Crystal; Space group; Theory; Result; experiment
Ta2NiIr; P4/mmm; r²SCAN; "abs. cross section per particle volume (small sphere in water, 400–700 nm) 11 μm²/μm³; abs. cross section per particle volume (small sphere in water, 700–1350 nm) 4.7 μm²/μm³"; -
CaAu11Ga; C2/m; r²SCAN; "interband contribution to ε2 at 3 eV 8.7; interband contribution to ε2 at 5 eV 5.1"; -
Er3Pt2Ga9; Immm; r²SCAN; "abs. cross section per particle volume (small sphere in water, 400–700 nm) 12 μm²/μm³; abs. cross section per particle volume (small sphere in water, 700–1350 nm) 4.3 μm²/μm³"; -
Mg30CoNbO32; P4/mmm; r2SCAN+U; "separation of the two highest valence bands in the VBM spin channel 0.00 eV; magnitude of the VBM offset between spin channels 0.90 eV"; -
Hf2RhIrGe2; Pmc21; r²SCAN; atomic volume 16.4 Å³ per atom; -
RhTeS2; R-3m; r²SCAN; atomic volume 21.2 Å³ per atom; -
YNi2B2C; I4/mmm; r²SCAN; "unscreened plasma frequency 4.72 eV; root-mean-square Fermi velocity 3.97 ×10⁵ m/s; λ × ρ0 9.99 ×10⁻¹⁶ Ω m²; min. plasma freq. 4.31 eV; ωp,max 4.92 eV; resistivity–mean free path product along the best axis 9.29 ×10⁻¹⁶ Ω m²"; plasma energy 4.25 eV (reflectance and EELS)
YSc2Pt2In3; Amm2; r²SCAN; "interband contribution to ε2 at 0.5 eV 47; interband contribution to ε2 at 0.75 eV 33; interband contribution to ε2 at 1 eV 46; interband contribution to ε2 at 1.25 eV 40; interband contribution to ε2 at 1.5 eV 29; interband contribution to ε2 at 2 eV 19"; -
La4Ge5Si2; P2/m; r²SCAN; "La 5d partial density of states at the Fermi level per eV per La atom 0.38; La 4f partial density of states at the Fermi level per eV per La atom 0.12; Ge 4s partial density of states at the Fermi level per eV per Ge atom 0.058; Ge 4p partial density of states at the Fermi level per eV per Ge atom 0.29; Si 3p partial density of states at the Fermi level per eV per Si atom 0.18"; -
AgGa5Te8; C2; r2SCAN+SOC; "SOC-induced valence-band spin splitting 1 meV; coefficient α of the SOC-induced valence-band spin splitting 0.21 eV Å; energy separation of the spin-split conduction bands 3 meV; spin-splitting strength α in the conduction band 0.40 eV Å"; -
ZrZnGe; Pnma; r²SCAN; electronic density of states at the Fermi level N(EF) 0.13 per eV per atom; -
HfTaMnFe; P4mm; r²SCAN; calculated bandgap energy 0.00 eV; -
CuAu5; Amm2; r²SCAN; "real part of the dielectric constant at a wavelength of 633 nm -8.2; imaginary part of the dielectric function at 633 nm 7.3"; -
Ti3BBi; P63/mmc; r²SCAN; "wavelength of the reflectance dip 520 nm; reflectivity at the bottom of the spectral dip 38 %"; -
La3YSe6; R-3; r2SCAN+rVV10; "shortest Y–Se bond length 2.81 Å; shortest La–Se bond length 2.97 Å"; -
RbLaO2; P63/mmc; r2SCAN shifted to the HSE06 gap; "long-wavelength refractive index 1.86; optical dielectric constant 3.44; RI at 589 nm 1.89; optical birefringence (λ → ∞) 0.079; 589 nm birefringence 0.086; constringence 36"; -
KMo3Te3; P63/m; r2SCAN+rVV10; "CIELAB lightness 69; CIELAB a* 1; CIELAB b* (+ yellow, − blue) -3; chroma in the CIE L*a*b* colour space 4"; -
BaCaAs2; P-6m2; HSE06; "calculated direct gap Eg^dir 1.11 eV; calculated band gap including spin-orbit coupling 0.46 eV"; -
SrW4O12; Im-3m; r2SCAN+U; "wavelength of the reflectance dip 570 nm; reflectivity at the bottom of the spectral dip 0.0 %"; -
LiCdPS4; I-4; r²SCAN; "electron DOS effective mass 1.6 mₑ; effective density of states in the conduction band at 300 K 5.2e+19 per cm³; energy difference between the first and second conduction bands 0.83 eV; effective mass (holes) 1.3 mₑ; m*_DOS,h 1.9 mₑ; effective DOS Nv (T = 300 K) 6.7e+19 per cm³"; -
MgInMoF6; P-31c; r2SCAN+U; magnetic polarization J 0.23 T; -
Sc6Cu5In; Cmmm; r²SCAN; "interband contribution to ε2 at 3 eV 9.3; interband contribution to ε2 at 5 eV 10"; -
BaAg4Al6; P-6m2; r²SCAN; "mean Bader atomic volume of barium 25.5 Å^3; mean Bader atomic volume of silver 26.3 Å^3; mean Bader atomic volume of aluminum 13.7 Å^3"; -
FrMnF3; Pm-3m; r2SCAN+U; size of the spin moment per manganese atom with spin-orbit interaction included 4.33 μB; -